## AlB2-type tantalum diboride in P6/mmm, -3% biaxial strain in the (11-20) plane
DFT (PBEsol) results
mean atomic volume: 8.7 Å³/atom
lab value: unstrained TaB2 (P6/mmm): volume 8.81 Å³/atom (diffraction)

## H-phase Ti2AlN
DFT (PBEsol) results
mean atomic volume: 12.9 Å³/atom

## vanadium monoselenide (VSe) in P63/mmc
DFT (PBE) results
remark: not the ground state
mean atomic volume: 17.8 Å³/atom
lab value: volume 16.59 Å³/atom (diffraction)

## TiMoN in R3m
MACE-MPA-0 (machine-learned potential) results
mean atomic volume: 12.0 Å³/atom